crystal; symmetry; case; observed; theory; remark; result
antifluorite rubidium selenide; Fm-3m; -; cohesive energy = 2.78 eV per atom (heats of formation); AFQMC on cohesion (with the RPA's size correction); -; "cohesive energy by AFQMC 2.67 eV per atom; share of the cohesive energy that comes from correlation 37 %"
CsCuO2; Cmcm; -; -; PBE; -; net moment 0.00 μB per atom
Li7Cu2Ga; Imma; without spin polarization; -; r2SCAN; -; "density 2.76 g/cm³; cohesive energy 2.22 eV/atom; states at Fermi level 0.286 per eV per atom"
TlSbP2Se6; P-31c; -; TlSbP2Se6 (P21): band gap = 1.68 eV (powder, diffuse reflectance); HSE06; -; theoretical least direct gap 1.59 eV
FeCoNiGe; F-43m; -; -; r2SCAN; -; volume 11.7 Å³ per atom
Si3I8; C2; -; -; rev-vdW-DF2; -; "density 4.25 g/cm³; energy above competing phases 168 meV/atom"
alpha-chromium(III) oxide; -; -; ordered moment = 2.76 μB (corundum, for Cr, extrapolated to 0 K); PBE+U; -; "largest atomic moment 2.43 μB; magnetisation 0.00 T; lead of parallel spins over the best other order -27 meV per magnetic atom"
Ca2BeCrN4; I-4; -; -; r2SCAN; -; "density 3.43 g/cm³; energy above competing phases 164 meV/atom; cohesive energy 4.78 eV/atom"
Pb(OH)I; Pnma; -; -; r2SCAN; -; energy of formation -1.05 eV per atom
Ho5O5BrCl4; P4/ncc; -; -; r²SCAN+rVV10; 4f moments left out; net moment 0.00 μB per atom
Ca2PtRhO6; P21/m; -; -; r2SCAN; -; theoretical band gap 0.00 eV
Li3OsO4; Fdd2; -; -; r2SCAN; -; volume 8.6 Å³ per atom
KLaTe4; P4/nbm; -; -; r²SCAN+rVV10; -; net moment 0.00 μB per atom
HgPtSe2; C2/m; -; -; HSE06; -; theoretical band gap 1.70 eV
double perovskite lanthanum cobalt manganite; P21/c; -; -; r²SCAN+U fit to orders; -; "magnon bandwidth by the fit to orders 134 meV; Curie-Weiss temperature by the fit to orders 358 K; spin-wave stiffness by the fit to orders 122 meV Å²"
La2CBr2; P-3m1; -; -; rev-vdW-DF2; -; energy of formation -1.21 eV per atom
monoclinic thorium dicarbide; -; -; density = 8.96 g/cm³ (monoclinic), cohesive energy = 7.35 eV per atom (monoclinic, atomization energy from thermochemical data at 298 K); r²SCAN+rVV10; -; "density 9.14 g/cm³; energy above competing phases -66 meV/atom; cohesive energy 7.69 eV/atom; states at Fermi level 0.33 per eV per atom"
Sr2Cu3O5; Cmmm; -; -; r2SCAN; -; "density 5.63 g/cm³; energy above competing phases 7 meV/atom; cohesive energy 4.65 eV/atom"
CsVF6 (cesium hexafluorovanadate(V)); Cmc21; -; -; r²SCAN+rVV10; -; "density 3.41 g/cm³; energy above competing phases 30 meV/atom; cohesive energy 4.49 eV/atom"
InGaAl2P4; I-42m; -; -; r²SCAN+rVV10; -; volume 21.5 Å³ per atom
TlCoO3; Pnma; -; -; r2SCAN; -; volume 10.3 Å³ per atom
CrMoBr6; P42/m; -; -; r²SCAN+rVV10; -; volume 29.0 Å³ per atom
LiAg3Te2; P-1; -; -; r²SCAN+rVV10; -; theoretical band gap 0.33 eV
FeRuSbO6; P42nm; -; -; r²SCAN+U; -; "largest atomic moment 4.00 μB; magnetisation 0.00 T; lead of parallel spins over the best other order -60 meV per magnetic atom"